DFT results

## Ta6Te3S in Amm2
rev-vdW-DF2 results
volume: 21.7 Å³/atom

## Al5 Ni3 Pt2 in C2/m, +3% biaxial strain in the (001) plane
r²SCAN results
volume: 13.4 Å³/atom

## Ta2HfS2Se4 in P3m1, at 4 GPa
r2SCAN+D3(BJ) results
volume: 21.0 Å³/atom

## stannite Cu2CdGeTe4
GGA-PBEsol results
volume: 28.1 Å³/atom

## Al6 La1 Mn1 in P4/mmm, spins ferromagnetic
GGA-PBEsol results
volume: 19.0 Å³/atom

## C2 F2 O4 Xe1 in C2/m, at 1.5 GPa
DFT-LDA results
volume: 13.8 Å³/atom

## VNi3Se4 in P-42m
PET-OMat-S (machine-learned potential) results
volume: 19.5 Å³/atom

## Al3 Co1 Ti2 in P63/mmc
EAM (force field) results
remark: doubtful: it relaxed to a cell whose proportions differ from the given one's by over 8%
volume: 16.0 Å³/atom

## Al2 Ba1 O6 Zr1 in P4/mmm, at 5 GPa
GGA-PBEsol results
volume: 10.1 Å³/atom

## Ni2 Ta1 Zn1 in P4/mmm
HSEsol results
volume: 12.5 Å³/atom

## Ni5Cu2Au2 in Immm, +2% biaxial strain in the (001) plane
PET-OMat-S (machine-learned potential) results
volume: 12.9 Å³/atom

## Cd1 Pb2 S1 Sn1 Te3 in Pm
PET-MAD-S 1.6 (machine-learned potential) results
volume: 31.2 Å³/atom

## Ga6 S2 Se2 Te5 in C2/m
r2SCAN+D3(BJ) results
volume: 26.0 Å³/atom

## Mn3 N1 P1 in Cmcm
GGA-PBEsol results
volume: 10.0 Å³/atom

## B2 O6 Sn1 V1 in R-3
GGA-PBEsol results
volume: 10.7 Å³/atom

## Cu1 Sc1 Se1 Te1 in R3m
PET-OMat-S+D3(BJ) (machine-learned potential) results
volume: 26.2 Å³/atom

## TiVB2 in Pmc21, at 15 GPa
GGA-PBEsol results
volume: 9.1 Å³/atom

## Fe1 Ni3 S4 in P-43m
GGA-PBEsol results
volume: 16.0 Å³/atom

## Eu4 Ga1 Li4 Sn3 in P63mc
PBE+U results
volume: 27.2 Å³/atom

## Be1 Cd3 Se4 in R3m
BEEF-vdW results
volume: 27.1 Å³/atom

## Li1 O2 Y1 in P63/mmc
SCAN results
volume: 15.0 Å³/atom
experimental value: Li1 O2 Y1 (P21/c): volume 12.87 Å³/atom (diffraction)

## As6 Bi1 K3 Se12 in P-3, +2% uniaxial strain along [1-100]
GGA-PBEsol results
volume: 28.1 Å³/atom

## Mn1 O3 Sr2 in C2/c, -2% biaxial strain in the (001) plane
rigid-ion Morse (force field) results
remark: not the ground state
volume: 15.7 Å³/atom

## PdCu6Ge in P-6m2
r²SCAN results
volume: 12.4 Å³/atom